Simulation summary

Within HSE06@PBE, a freestanding sheet of 4H-SnS$_{2}$ (5 ML) is found to have a calculated smallest direct gap of 2.289 eV. Experiment gives bulk SnS2 (P-3m1) a smallest direct gap of 2.88 eV (optical measurement).
Within HSE03, a sheet of Hf2TiSnS8 [Pm] (1 layer) is found to have an ionization energy of 6.82 eV.
A (010)-oriented surface of CdHg$_{2}$Te$_{3}$ [Imm2, No. 44] (film 6.9 angstroms in thickness) was studied in DFT-r2SCAN, where its calculated smallest direct gap equals 1.316 eV.
Within WC, the (11-20) surface of PbSnTe2 [R-3m] (4.5 Å film) is found to have a calculated smallest direct gap of 0.906 eV.
A (11$\bar{2}$0)-oriented surface of CaAlAs [P3m1, No. 156] (film 7.9 angstroms in thickness) was studied in DFT-r2SCAN (remark: doubtful: it includes the strain energy of another functional's geometry), where its surface energy equals 0.76 J/m2.
Within MS2, a freestanding sheet of ordered In$_{0.5}$Ga$_{0.5}$Se [R3m, No. 160] (number of layers: 1) (remark: doubtful) is found to have an electron affinity of 4.31 eV.
Within DFT-PBE, ordered Hf$_{0.5}$Ti$_{0.5}$O$_{2}$ [I4$_{1}$/amd, No. 141] is found to have a volume of 10.3 Å³/atom.
Within DFT-PBE, TiFeS$_{2}$ [P$\bar{3}$m1, No. 164] is found to have a density of states within about 0.4 eV of the Fermi level of 0.776 states/eV per atom, a spin polarisation near the Fermi level of -56.36 % and a largest spin moment on one atom of 2.497 μB.